Computed values

Ba₂InBiP (P2₁/m), at 0.5 GPa by SevenNet-l3i5 (machine-learned potential) → V/N 37 Å3/atom
Ni3AuIn2 (P6/mmm), -0.8% biaxial strain in the (0001) plane by DFT-LDA → V/N 16 Å3/atom
Ba₂HfO₄ (I4/mmm), at 15 GPa by GGA-PBEsol → V/N 15 Å3/atom
C₁₂H₁₄Ru (P2₁2₁2₁), at 1.5 GPa by r2SCAN+D3(BJ) → V/N 8 Å3/atom; vs measured: C12H14Ru (P212121) at ambient pressure: volume = 8.68 Å³/atom (100 K, diffraction)
zinc-blende InSb (F-43m), +0.8% biaxial strain in the (110) plane by DFT-LDA → V/N 34 Å3/atom; vs measured: unstrained InSb (F-43m): volume = 33.98 Å³/atom (diffraction)
CaAuAs (I41md) by r2SCAN meta-GGA → V/N 23 Å3/atom
C₁₆H₂₂Br₆F₂Sb₂Sn (P-1) by r2SCAN+D3(BJ) → V/N 14 Å3/atom
anatase TiO₂ (I4₁/amd), under biaxial strain of -1% in the (001) plane by PET-OMat-S (machine-learned potential) → V/N 12 Å3/atom; vs measured: unstrained TiO2 (I41/amd): volume = 11.37 Å³/atom (298 K, diffraction)
BaCuO6I (P312) by SevenNet-l3i5 (machine-learned potential) → V/N 15 Å3/atom
Pt₂Ni₃Al₅ (C2/m), under biaxial strain of +1.5% in the (001) plane by r2SCAN meta-GGA → V/N 13 Å3/atom
Ba2TiTaO6 (Fm-3m) by GGA-PBEsol → V/N 13 Å3/atom
Ag₂SiS₃ (Cmc2₁) by GGA-PBEsol → V/N 21 Å3/atom
hexagonal close-packed Sn by CHGNet 0.3.0 (machine-learned potential) (remark: doubtful: it relaxed to a cell whose proportions differ from the given one's by over 8%) → V/N 28 Å3/atom; vs measured: Sn (I41/amd): volume = 27.06 Å³/atom (298 K, diffraction)
Pb₄GaTaO₈ (Cmmm), at 2 GPa by r2SCAN meta-GGA → V/N 14 Å3/atom
Cu₂SnSeS₂ (Cc) by SOGGA → V/N 20 Å3/atom
La₄YZr₃Bi₂Sb₂ (C2) by PET-OMat-S (machine-learned potential) → V/N 30 Å3/atom